{"compound": "Rb3CrF6", "space_group": "I4/mmm", "method": "GGA-PBE", "remark": "doubtful: it includes the strain energy of another functional's geometry", "formation energy from the elements [eV atom⁻¹]": -2.71}
{"compound": "MgAg", "space_group": "R-3m", "system": "-3% biaxial strain parallel to (0001)", "method": "PBEsol+SOC", "density of states within about 0.2 eV of the Fermi energy [states/eV per atom]": 0.316, "mean Fermi velocity ⟨v_F⟩ [10⁵ m/s]": 10.46}
{"compound": "CoAg2Cu", "space_group": "R3m", "system": "uniaxial [0001] strain of -3%", "method": "GGA-PBEsol", "density of states within about 0.2 eV of the Fermi energy [states/eV per atom]": 0.801, "mean Fermi velocity ⟨v_F⟩ [10⁵ m/s]": 3.837, "spin polarization around the Fermi energy [%]": -62.81, "highest spin moment of any atom [μB]": 1.812}
{"compound": "TaNbO5", "space_group": "Pmn21", "system": "-0.75% biaxial strain in the (010) plane", "method": "GGA-PBEsol", "strain-induced change in total energy [meV atom⁻¹]": 2.465, "mean in-plane stress σ_∥ (positive = tensile) [GPa]": -3.477}
{"compound": "orthorhombic Sb2Se3", "space_group": "Pnma", "system": "-0.75% biaxial strain parallel to (100)", "expt.": "unstrained Sb2Se3 (orthorhombic, Pnma): smallest direct gap 1.17 eV (298 K)", "method": "r²SCAN+D3(BJ)", "calculated smallest direct gap [eV]": 1.097}
{"compound": "Hg8S7Se", "space_group": "P3m1", "method": "GGA-PBEsol", "formation energy from the elements [eV atom⁻¹]": -0.17}
{"compound": "TaNbCN", "space_group": "R3m", "method": "GGA-PBEsol", "density of states within about 0.2 eV of the Fermi energy [states/eV per atom]": 0.307, "mean Fermi velocity ⟨v_F⟩ [10⁵ m/s]": 7.739}
{"compound": "SnGeSi4", "space_group": "P3m1", "system": "uniaxial [1-100] strain of -1.5%", "method": "revPBE", "remark": "doubtful: so small a gap may close between the k-points", "calculated band gap E_g [eV]": 0.02}
{"compound": "CsYCdSe3", "space_group": "Cmcm", "system": "under +3.6% shear between [010] and [001]", "expt.": "CsYCdSe3 (Cmcm): optical gap 2.54 eV (for light along the 11.1 Å axis, at an unstated temperature, by optical absorption, on a single crystal)", "method": "GGA-PBE", "calculated band gap E_g [eV]": 2.21}
{"compound": "MgCuW2O8", "space_group": "P2", "method": "revTPSS", "remark": "doubtful: it includes the strain energy of another functional's geometry", "formation energy from the elements [eV atom⁻¹]": -1.91}
{"compound": "Pb2NbTiO6", "space_group": "I4mm", "method": "LDA", "remark": "doubtful", "formation energy from the elements [eV atom⁻¹]": -2.61}
{"compound": "ZrSi5Ge6", "space_group": "C2", "method": "GGA-PBEsol", "remark": "without LO-TO splitting", "top zone-centre optical mode [cm⁻¹]": 387}